| Formula | Symmetry | System | Theory | Remark | Result | observed |
|---|---|---|---|---|---|---|
| LiH | No. 225 | under uniaxial strain of +3% in the [110] direction | PBE | - | softest optical mode frequency at q = 0 (negative if unstable) 522.5 cm^-1 | - |
| rock-salt MgS | Fm-3m | - | PBEsol | - | electron band mass 0.34 m_e | - |
| willemite-II Si3N4 | - | under an applied pressure of 2 GPa | GFN1-xTB (tight binding) | - | V/N 10 Å^3/atom | Si3N4 (P63/m) at ambient pressure: volume 10.39 Å³/atom (200 K, diffraction) |
| TiZrLi4Si2O10 | No. 99 | +2.4% equibiaxial strain in (001) | HSE06 | - | calculated bandgap 4.9 eV | - |
| Y2ScAlN4 | R3m | - | PBE | doubtful: the gap is so narrow that the bands may be inverted | electron band mass 0.23 m_e | - |
| Ta3WSe8 | Cmmm | - | PET-OMAD-S (machine-learned potential) | - | softest optical mode frequency at q = 0 (negative if unstable) -79.95 cm^-1 | - |
| In | No. 141 | - | LDA | - | V/N 26 Å^3/atom | In (I4/mmm): volume 26.14 Å³/atom (diffraction) |
| SiGe | No. 156 | -3% equibiaxial strain in (11-20) | GFN1-xTB (tight binding) | - | energy relative to the unstrained structure 19.45 meV/atom; avg. in-plane stress (+ = tension) -4.358 GPa | - |
| TiZrGeSi3 | No. 5 | -2% equibiaxial strain in (001) | SevenNet-0 (machine-learned potential) | - | V/N 15 Å^3/atom | - |
| Ni3RuSi4 | No. 6 | - | RPBE | - | density of electronic states g(E) within roughly 0.2 eV on either side of the Fermi level 0.229 states/eV per atom | - |
| GaInSbAs | No. 160 | - | PBE | - | ΔEf -0.1 eV/atom | - |
| NiCo4Si10 | No. 71 | under an applied pressure of 8 GPa | LDA | - | density of electronic states g(E) within roughly 0.4 eV on either side of the Fermi level 0.275 states/eV per atom | - |
| Ir2TiHfSi4 | No. 6 | - | PET-MAD-S 1.6 (machine-learned potential) | without LO-TO splitting | top zone-centre optical mode 479 cm^-1 | - |
| KBiZr2O6 | I-42m | at 4.5 GPa | LDA | - | V/N 13 Å^3/atom | - |
| Ru2CaPbO6 | No. 121 | under uniaxial strain of -1% in the [100] direction | PBE | - | net spin moment 0.3 μ_B/atom | - |
| MoTiH | No. 8 | - | LDA | - | V/N 11 Å^3/atom | - |
| α-MoTe2 | - | - | rev-vdW-DF2 | - | V/N 25 Å^3/atom | volume 24.96 Å³/atom (diffraction) |
| BiZnK | No. 129 | - | PBEsol | without LO-TO splitting | top zone-centre optical mode 153 cm^-1 | - |
| Ti2AgInO6 | No. 121 | - | PBEsol | doubtful: it includes the strain energy of another functional's geometry | ΔEf -2.1 eV/atom | - |
| WN | No. 194 | under an applied pressure of 8 GPa | PBE | - | V/N 10 Å^3/atom | WN (P-6m2) at ambient pressure: volume 10.23 Å³/atom (diffraction) |
| MoW3S8 | - | sheet, uniaxially strained in-plane by +1%, normal to a shortest lattice vector | HSE06@PBE | - | E_vac − E_CBM 3.6 eV | - |
| ScBN2 | No. 160 | - | PBE | - | reciprocal of the direction-averaged inverse hole effective mass 2.655 m_e | - |
| Al3Ga2P4As | No. 160 | at the lattice parameters of In2Al3P4As | revTPSS | - | calculated direct band gap 1.298 eV | - |
| Bi2Pt2ZrSr | No. 160 | - | PET-MAD-S 1.6 (machine-learned potential) | without LO-TO splitting | top zone-centre optical mode 210 cm^-1 | - |
| gamma-TiAl | P4/mmm | - | PBE | - | density of electronic states g(E) within roughly 0.2 eV on either side of the Fermi level 0.899 states/eV per atom; avg. Fermi velocity vF 3.711 10⁵ m/s; GH 69.43 GPa; VRH Young's modulus 173.1 GPa; energy relative to the P-6m2 phase -158.5 meV/atom | TiAl (L1_0, P4/mmm): Young's modulus 173 GPa (298 K); TiAl (γ, P4/mmm): shear modulus 75.7 GPa (298 K) |
| Cu3Al | Pmmm | - | SevenNet-0 (machine-learned potential) | - | ΔEf -0.2 eV/atom | Cu3Al (phase not stated): formation enthalpy -16.8 kcal/mol (298 K) |
| Sn2SSe | No. 31 | - | rev-vdW-DF2 | - | unit-cell parameter a 4.111 Å; lattice parameter b 11.52 Å; c-axis length 4.414 Å; volumetric mass density 5.534 g cm⁻³; average nearest-neighbour interatomic distance 2.713 Å; d_min(Sn–first shell) 2.639 Å | - |
| V3MnO6F2 | No. 38 | - | PBE+U | - | V/N 11 Å^3/atom | - |
| FeCuBaYO5 | No. 99 | - | PBEsol | - | unit-cell parameter a 3.856 Å; c-axis length 7.544 Å; volumetric mass density 6.302 g cm⁻³; average nearest-neighbour interatomic distance 2.059 Å | a = 3.871, c = 7.663 Å (powder XRD) |
| ZrHfN2 | No. 129 | -1.2% equibiaxial strain in (110) | PBEsol | - | density of electronic states g(E) within roughly 0.4 eV on either side of the Fermi level 0.298 states/eV per atom; energy relative to the unstrained structure 7.258 meV/atom; avg. in-plane stress (+ = tension) -8.435 GPa | - |
| Ga10MnHo2 | No. 139 | - | PBE | - | V/N 19 Å^3/atom | - |
| L12 Pd3Sn | Pm-3m | +1% uniaxial strain along [111] | HSE06 | - | calculated bandgap 0.0 eV | - |